DFT results

| Crystal | Symmetry | System | Method | Remark | Result | measured |
|---|---|---|---|---|---|---|
| rock-salt SrPo | - | - | HSE06 | - | computed band gap 2.25 eV | - |
| Hg2Zn2SSe3 | R3m | - | Stillinger-Weber (force field) | - | shear modulus (Hill average) 24.18 GPa; Young's modulus (Hill average) 64.41 GPa; elastic constant C11 101.1 GPa; elastic constant C12 49.21 GPa; elastic constant C13 43.36 GPa; elastic constant C33 100.7 GPa | - |
| Al₄BP₅ | I4̄m2 | - | GFN1-xTB (tight binding) | - | volume 19.5 Å³ per atom | - |
| ZnV2O6 | Amm2 | +2% biaxial strain in the (001) plane, other dimensions held | WC | - | energy relative to the unstrained cell 7.869 meV/atom; mean in-plane stress, positive in tension 4.076 GPa | - |
| trigonal Se | P3₁21 | - | PET-OMat-S+D3(BJ) (machine-learned potential) | - | mean lattice thermal conductivity at 300 K 2.774 W/(m K); lattice thermal conductivity across the c axis at 300 K 1.735 W/(m K); lattice thermal conductivity along the c axis at 300 K 4.851 W/(m K); mean lattice thermal conductivity at 300 K with a single isotope of each element 2.824 W/(m K) | thermal conductivity 2 W/(m K) (298 K), thermal conductivity 1.31 W/(m K) (gray, in the basal plane, 300 K), thermal conductivity 4.52 W/(m K) (gray, along c, 300 K) |
| ordered MgTe₀.₇₅Se₀.₂₅ | P6₃mc | - | PBEsol+D3 | doubtful: it includes the strain energy of another functional's geometry | formation energy -0.90 eV per atom | - |
| GaAl₂PAs₂ | Imm2 | - | PBEsol | - | formation energy -0.43 eV per atom | - |
| Cd₂SnSiSb₄ | I4̄2m | - | r²SCAN+SOC | - | volume 32.6 Å³ per atom | - |
| TiW | Fd3̄m | lattice parameters set to VW values | r²SCAN | without LO-TO splitting | highest zone-center phonon 286 cm⁻¹ | - |
| HfSn₂Se₆ | R3̄ | at 2 GPa | rVV10 | without LO-TO splitting | highest zone-center phonon 215 cm⁻¹ | - |
| Ta₂W₂Mo | I4mm | uniaxial strain ε = +1% along [100] | SevenNet-l3i5 (machine-learned potential) | - | volume 16.8 Å³ per atom | - |
| NiAs-type BaO | - | -2% (112̄0) biaxial strain | PBEsol | without LO-TO splitting | highest zone-center phonon 439 cm⁻¹ | unstrained BaO (Fm-3m): highest zone-centre phonon 146 cm⁻¹ (infrared TO mode) |
| In₅N₂PAs₂ | R3m | +1.6% (0001) biaxial strain | r²SCAN | - | density of states within about 0.2 eV of the Fermi level 0.076 states/eV per atom; energy relative to the unstrained cell 4.727 meV/atom; mean in-plane stress, positive in tension 2.061 GPa | - |
| Sr₂LuPO₆ | Fm3̄m | Fm-3m starting geometry | PBEsol | - | volume 11.6 Å³ per atom | - |
| ZrScAg₈ | P4/m | - | HSE06 | - | lowest optical phonon at the zone centre (negative if imaginary) 80.48 cm⁻¹ | - |
| SrAlInSnO₆ | R3 | - | LDA | doubtful: it includes the strain energy of another functional's geometry | formation energy -2.61 eV per atom | - |
| CsCl-type KH | - | +1.2% (001) biaxial strain | r²SCAN+D4 | - | volume 19.2 Å³ per atom | unstrained KH (Fm-3m): volume 23.15 Å³/atom (diffraction) |
| AgInGeO4 | I-4 | - | HSE06 | - | computed smallest direct gap 2.554 eV | - |
| Mo3Mn | Cmmm | - | HSE06 | - | magnetic moment 0.92 μB per atom | - |
| Sc₃ZnGa₂ | P4/mmm | - | PBEsol | - | elastic constant C33 109.7 GPa; elastic constant C44 79.72 GPa; Drude plasma energy (mean over directions) 3.190 eV; Drude plasma energy (in the basal plane) 3.498 eV; Drude plasma energy (along c) 2.462 eV; resistivity times mean free path, ρλ (mean over directions) 19.21 10⁻¹⁶ Ω m² | - |
| Cs₂PbI₂At₂ | I4/mmm | at 1.5 GPa | HISS | - | computed smallest direct gap 2.191 eV | - |
| Tl₂ZnGeS₄ | I4̄2m | - | PBEsol | - | hole mass (harmonic mean over directions) 0.644 m_e | - |
| TiSi₄C₅ | I4̄ | - | PET-MAD-S 1.6 (machine-learned potential) | - | elastic constant C44 173.3 GPa; Poisson's ratio (Hill average) 0.234; longitudinal speed of sound in a polycrystal 10.61 km/s; transverse speed of sound in a polycrystal 6.250 km/s; elastic Debye temperature 931.7 K | - |
| LuTe | P4/nmm | - | HSE06 | - | density of states within about 0.2 eV of the Fermi level 0.442 states/eV per atom; mean Fermi velocity 5.860 10⁵ m/s | - |
| KGeSb | P6₃mc | - | HSEsol | - | computed band gap 0.67 eV | - |
| BeCu₂GeSeS₃ | Cm | - | r²SCAN | - | hole mass (harmonic mean over directions) 0.402 m_e; highest zone-centre vibration of the computed cell 537.1 cm⁻¹; energy of mixing from BeCu2GeS4 and BeCu2GeSe4 in the I-42m structure 4.819 meV/atom | - |
| Te₂O₂I₇Br | P1 | - | LDA | doubtful | electron effective mass 0.48 electron masses | - |
| Cu₂Au₃Sn | C2/m | - | PBEsol | - | density 14.34 g/cm³; mean distance to the nearest neighbour 2.698 Å; mean distance from Cu to its 12 nearest neighbours 2.818 Å; mean distance from Au to its 12 nearest neighbours 2.843 Å | - |
| Ba₅Sb₂OTe | P4/mmm | - | HSE06 | - | density 5.139 g/cm³; mean distance to the nearest neighbour 3.143 Å; lattice constant a 5.207 Å; lattice constant c 12.80 Å; mean distance from the Te site to its 2 nearest neighbours 3.349 Å | - |
| PtCu₂Al₄ | Cmmm | - | r²SCAN | - | density of states within about 0.2 eV of the Fermi level 0.175 states/eV per atom | - |
| TiRhPtIn | I-4m2 | on the lattice of ScRhPtIn | vdW-DF-cx | - | density of states within about 0.2 eV of the Fermi level 0.894 states/eV per atom; mean Fermi velocity 1.913 10⁵ m/s | - |
| Ba3Pt3Al2ZnIn3 | Cm | - | PET-OMat-S (machine-learned potential) | - | shear modulus (Hill average) 19.14 GPa; Young's modulus (Hill average) 50.70 GPa; highest zone-centre vibration of the computed cell 286.5 cm⁻¹; energy of mixing from BaPtZnIn and BaPtAlIn in the R3m structure -0.310 meV/atom; Poisson's ratio (Hill average) 0.325; longitudinal speed of sound in a polycrystal 3.156 km/s | - |